Crystal	Symmetry	System	Method	Remark	Highest-frequency Γ mode without LO–TO splitting [cm-1]	experimental value
bridgmanite (MgSiO3)	Pnma	-	rigid-ion Morse (force field)	without LO-TO splitting	952	MgSiO3 (R-3): highest zone-centre phonon = 802 cm⁻¹ (powder, 293 K, Raman spectroscopy)
Al₂TeSe₄	I4/m	-3% strain along [110], no Poisson relaxation	r2SCAN	without LO-TO splitting	418	-
TiNb	Pm3̄m	-	PBEsol	without LO-TO splitting	219	-
In2Al2P3As	R3m	+2% uniaxial strain along [0001], other dimensions held	PBEsol	without LO-TO splitting	421	-